Formula & Symmetry & System & measured & Theory & Remark & Result \\
\hline
InAlN2 & I-42d & neutral Al vacancy, 32-atom cell & - & PBE & doubtful & maximum local spin moment 0.446 μB \\
lithium gallate & P4/mmm & - & LiGaO2 (Pna21): volume = 10.75 Å³/atom (diffraction) & MACE-MPA-0 (machine-learned potential) & - & mean atomic volume 9 A^3/atom \\
ordered Zr0.5Ti0.5N(10-10) surface & R-3m & 4.5-Å-thick slab & - & PBE & - & average nearest-neighbor distance ⟨dNN⟩ 2.003 Å; geometric slab thickness excluding atomic radii 3.419 Å; shortest nearest-neighbor distance 1.899 Å \\
NbWSe2Te2 & P3m1 & - & - & r2SCAN & doubtful & electronic DOS in a window of about ±0.4 eV centered on the Fermi energy 0.429 states/eV per atom \\
NiAs-type chromium antimonide(10-10) surface & P63/mmc & 10.4-Å-thick slab & - & LDA & doubtful: it includes the strain energy of another functional's geometry & surface energy γ 1.2 J m⁻² \\
K4AgAuSb2 & C2/m & neutral Au-on-Ag antisite, 32-atom supercell, referenced to the pure elements & - & PBE & doubtful & formation energy E_f -0.4 eV \\
K3Au3Sb2 & R-3m & - & - & PBEsol & doubtful: it includes the strain energy of another functional's geometry & formation energy -0.4 eV/atom \\
ordered WSe1.5S0.5 & Cm & - & - & r2SCAN+D3(BJ) & - & mean interlayer distance 6.492 Å \\
chalcopyrite cadmium germanium phosphide & - & - & band gap = 1.72 eV (chalcopyrite, 298 K, direct) & PBE & - & calculated maximum bandgap in the neighbourhood of the Fermi energy 0.870 eV; calculated energy of the lowest unoccupied state relative to the highest occupied state 0.870 eV \\
rock-salt ZrN & Fm-3m & (001) surface, 13.7 Å film & - & revPBE & doubtful: it includes the strain energy of another functional's geometry & surface energy γ 1.1 J m⁻² \\
ordered Nb0.5Ta0.5TiSi2 & Pmmm & neutral Ti vacancy defect (next to 8 Si and 4 Ta), 32-atom supercell, referenced to the pure elements & - & r2SCAN & - & formation energy E_f 2.2 eV \\
ordered Sc2.5In0.5YN4 & Pm & - & - & optB88-vdW & doubtful: it includes the strain energy of another functional's geometry & excess enthalpy over a mechanical mixture of P21/m Sc3YN4 and P21/m In3YN4 14.34 meV/atom \\
ZrTa2Si6 & C222 & neutral Si vacancy defect (10-fold site), supercell of 36 atoms & - & PBE & - & avg. 1NN radial relaxation around the defect (+ outward, − inward) -0.019 Å; maximum host-atom displacement 0.180 Å \\
Fe5Co2MnPtNi & Pm & - & - & MACE-MPA-0 (machine-learned potential) & - & Debye temperature (elastic) 349.2 K \\
alpha-germanium telluride & R3m & - & formation enthalpy = -7.8 kcal/mol (298 K) & SCAN & doubtful: it includes the strain energy of another functional's geometry & formation energy 0.0 eV/atom \\
NbW2MoSe8 & Pmm2 & neutral W vacancy (site 1 of 2), 24-atom cell, from the pure elements & - & PET-OMat-S (machine-learned potential) & doubtful: it includes the strain energy of another functional's geometry & formation energy E_f 4.3 eV \\
Ga2Te3 & Cc & - & Ga2Te3 (F-43m): formation enthalpy = -193 kJ/mol (298 K, calorimetry) & PET-MAD-S 1.6 (machine-learned potential) & - & formation energy -0.4 eV/atom \\
Ga2AlSb3 & P3m1 & (11-20) surface, 6.6 Å film & - & PW91 & - & E_vac − E_VBM 4.6 eV \\
potassium tetrafluoroaluminate & - & (100)-oriented film, film thickness ~7 Å, plane indexed on the ordered lattice, H replacing the outermost F atoms & - & r2SCAN & - & E_vac − E_VBM 7.5 eV \\
ordered Sn0.25Ge0.75 & P3m1 & - & - & PBE & - & mean atomic volume 27 A^3/atom \\
ordered CdS0.5Se0.5 & P3m1 & - & - & PBE & - & a-axis length 4.287 Å; unit-cell edge length c 6.999 Å \\
rock-salt tin telluride & - & neutral Te vacancy defect, Te-rich environment, 32 atoms per supercell & - & PBE & doubtful: it includes the strain energy of another functional's geometry & formation energy E_f 1.5 eV \\
lead(II) oxide & Pmn21 & 2D slab, 4L & - & vdW-DF2 & - & energy of cleavage 0.3 J m⁻² \\
rhombohedral molybdenum disulfide & - & 2D slab, 3L & - & non-SCC DFTB+LJ (tight binding) & - & hole effective mass mh* harmonically averaged over directions 0.610 m_e \\